Simulation summary

According to a Pourbaix diagram (r²SCAN, with tabulated energies of ions and oxides), K-struvite (KMgPO₄·6H₂O) (pH: 7) has a Pourbaix decomposition energy at pH 7 and 1.23 V of 0.01 eV/atom, a dissolved plus gaseous atom fraction on an O- and H-free basis (pH = 7, E = 1.23 V) of 100 % and a volume ratio of oxygen-containing solid products to the parent phase at pH 7 and 1.23 V of 0.0.